Computed values

We ran r²SCAN on Sb_{Zr} in HfTiZr2O8 (C222) (1/6 substitution) and found that its net spin magnetic moment per cell is 1 μ_B and its largest atomic spin magnetic moment is 0.185 μ_B.
We ran LDA on the (001) surface of MnAu2 (I4/mmm) (17.4 Å film) and found that its work function φ is 4.9 eV.
We ran rev-vdW-DF2 on the (11-20) Zn2SSe surface (R3m) (thickness t = 7.9 Å) and found that its ionization potential is 6.1 eV.
When ZrPtSn (F-43m) is calculated with SevenNet-l3i5+D3(BJ) (machine-learned potential), the cell volume per atom is 21 A^3/atom.
We ran GGA-PBE on HfGeTe4 (Cmc21) and found that its computed band gap is 0.4 eV. Measurements on it find a band gap of 0.6 eV (UV-vis-NIR absorption).
We ran GGA-PBEsol on ReCoSi2 (P21) and found that its average DOS within approximately ±0.2 eV of the Fermi level is 0.414 states/eV per atom.
When Tl2Ga2Se2TeS (Fmm2) is calculated with HSEsol, the computed band gap is 0.7 eV.
We ran GGA-PBE on TaVO5 (P21/m) and found that its a is 3.971 angstrom, its b-axis length is 3.733 angstrom, its unit-cell parameter c is 12.45 angstrom, its density is 5.612 g/cc, its average nearest-neighbor distance is 1.791 angstrom and its lattice angle β of the conventional cell is 90.16 degrees.
We ran optB88-vdW on NbW3S7Se (P3m1) and found that its average DOS within approximately ±0.4 eV of the Fermi level is 0.210 states/eV per atom.
We ran GGA-PBE on Fe_{Ge} (site 2 of 2) in SnGe2N4 (Cc) (Fe doping level: 12.5%) and found that its net spin magnetic moment per cell is 4.001 μ_B and its largest atomic spin magnetic moment is 3.148 μ_B.
We ran GGA-PBE on MnP-type NiSi and found that its enthalpy of formation is -0.5 eV/atom. When it is measured, the formation enthalpy is -89.6 kJ/mol (298 K).
When a (100) film of MgSn (about 11 Å thick (on the ordered crystal's own axes), with Cd for the outermost Mg) is calculated with LDA (remark: doubtful), the average DOS within approximately ±0.2 eV of the Fermi level is 0.373 states/eV per atom.
When a neutral Hf vacancy (site 2 of 2) in Hf3ZrO8 (Pmm2) (24-atom cell) is calculated with GGA-PBEsol, the mean outward relaxation of the nearest neighbours around the defect is 0.139 angstrom and the max. displacement of host atoms is 0.180 angstrom.
When the (010) FeCoB2 surface (Pmc21) (thickness t = 3.9 Å) is calculated with GGA-PBEsol, the average DOS within approximately ±0.2 eV of the Fermi level is 0.931 states/eV per atom, the spin polarisation in the vicinity of the Fermi level is -79.49 % and the largest atomic spin magnetic moment is 2.318 μ_B.
When the (001) TiN surface (thickness t = 19.1 Å) is calculated with WC, the work function φ is 3.0 eV. As measured, TiN (Fm-3m) has a work function of 3.9 eV (device electrode).
When the (110) Li4NH surface (I41/a) (thickness t = 3.4 Å) is calculated with HSE06@PBE, the computed band gap is 2.3 eV.
We ran r²SCAN on the (100) surface of CdZn2Te3 (I-4m2) (11.0 Å film) and found that its specific surface energy is 0.3 J/m2.
We ran PET-OMat-S (machine-learned potential) on a neutral Zr-on-Si antisite in reidite (ZrSiO4) (I41/a) (24-atom cell, from the pure elements) and found that its ΔEf is -0.9 eV.
We ran optB88-vdW on a 2D sheet of HfSSe (P21/m) (thickness of 2 layers) and found that its hole effective mass (harmonic mean over directions) is 0.215 mₑ.
When YTh3P7Cl (P1) (close pair) is calculated with r²SCAN, the shortest Cl···Cl pair distance d_min is 3.097 angstrom.
We ran r²SCAN on the (001) cotunnite-type SrH2 surface (Pnma) (thickness t = 7.2 Å) and found that its computed band gap is 3.6 eV.
When the (0001) face of 4H diamond (C) (P63/mmc) (H-passivated thin film, t = 12.4 Å) is calculated with non-SCC DFTB+LJ (tight binding), the computed band gap is 8.0 eV. When bulk C (diamond) is measured, the band gap is 5.5 eV (indirect, CVD diamond, EELS).
We ran LDA on the (110) Heusler Ru2TiSn surface (Fm-3m) (thickness t = 6.6 Å) and found that its work function φ is 4.7 eV.
When BaTa2O6 (Pbam) is calculated with GGA-PBEsol, the bulk modulus K is 133 GPa.
When a 2D sheet of W2Se3S (Cm) (thickness of 2 layers) is calculated with PET-OMat-S+D3(BJ) (machine-learned potential), the cleaving energy is 0.6 J/m2.
When NbSnPtS6 (Cm) is calculated with PBE+D3(BJ), the mean spacing of neighbouring layers is 5.644 angstrom.
We ran LDA on the (010) surface of Ge5STe4 (Cm) (6.2 Å film) and found that its computed lowest direct bandgap is 0.728 eV.
When InP is calculated with MACE-MPA-0+D3(BJ) (machine-learned potential), the cell volume per atom is 26 A^3/atom. Experimentally, it has a volume of 25.41 Å³/atom (diffraction).
When the (010) Ga3NPAs surface (Cm) (thickness t = 5.5 Å) is calculated with vdW-DF-cx, the ionization potential is 5.2 eV.
We ran GGA-PBEsol on the (11-20) CuPt-ordered InAlP2 surface (R3m) (thickness t = 4.0 Å) and found that its ionization potential is 5.8 eV.
When the (010) CoCuSi2 surface (Pmn21) (thickness t = 10.4 Å) is calculated with GGA-PBE, the specific surface energy is 1.7 J/m2.
We ran PBE0+D3(BJ) on K2Na2H4Se3S (Cm) (remark: doubtful: it includes the strain energy of another functional's geometry) and found that its mixing energy relative to KNaH2S2 and KNaH2Se2 in the Pm structure is 2.830 meV atom⁻¹.